Simulation summary

1. zirconium tin sulfide ZrSnS$_4$ [P2/m], 2D sheet, number of layers: 1: TPSS ionization energy 6.6 eV
2. SnCu, (10-10) film, about 11 Å thick: DFT-PBEsol work function 4.4 eV
3. orthorhombic cobalt ditelluride, (010) surface, film 6.3 angstroms in thickness: DFT-PBEsol (remark: doubtful) net moment 0.3 μB/atom
4. tantalum niobium carbide TaNbC$_2$ [P$\bar{6}$]: DFT-PBE density of states within about 0.4 eV of the Fermi level 0.556 states/eV per atom
5. corundum-type diindium trioxide, (0001) surface, film 9.8 angstroms in thickness: rev-vdW-DF2 (remark: doubtful: it includes the strain energy of another functional's geometry) surface energy 1.3 J/m2
6. γ-GaSe [R3m], sheet, 4 layers: PBE0@PBE (remark: doubtful) ionization energy 6.0 eV; vs lab value: GaSe (phase not stated): ionisation energy = 5.4 eV
7. Ag-Cu-In compound AgCuIn$_4$ [I422], (100) surface, film 10.3 angstroms in thickness: DFT-PBE work function 3.9 eV
8. zinc-blende GaP [F-43m], (110) surface, 9.6 Å film: PBE+D3 ionization energy 5.4 eV; vs lab value: ionisation energy = 6.01 eV ((110) face)